[BLYP] Heusler NbRu2Al: volume per atom = 15.3 Å³ per atom; vs lab value: volume = 14.43 Å³/atom (diffraction)
[PET-OMat-S (machine-learned potential)] SnSi7 in Cm, No. 8: volume per atom = 22.1 Å³ per atom
[revTPSS] Ga2SeS, atomically thin sheet, uniaxial strain of -1% parallel to the shortest primitive vector (remark: doubtful): ionization potential (IP) = 6.02 eV
[PW91] VCr3Si4 in R3, No. 146, +2.4% isotropic strain within the (0001) plane: volume per atom = 12.9 Å³ per atom
[MACE-MPA-0 (machine-learned potential)] Ta4RhAl11 in C222, No. 21 (remark: without LO-TO splitting): top zone-centre optical mode = 376 1/cm
[PBEsol] Cu3Mg2CdAs4 in P-42m, No. 111: ρ_calc = 5.435 g/cc, avg. NN distance r_NN = 2.498 Å, a = 5.772 Å, cell length c = 5.973 Å, mean distance between the arsenic site and the 6 closest atoms = 2.562 Å
[LDA] Fe2SiO4 in I-42m, No. 121, lattice fixed to that of Cu2SiO4: calculated electronic band gap = 0.00 eV
[HSE06@PBE] Cd5SeTe4 in I-4, +3% uniaxial strain along [110]: calculated minimum vertical band gap = 1.336 eV; vs lab value: unstrained Cd5SeTe4 (alloy, F-43m): band gap = 1.43 eV (photoluminescence)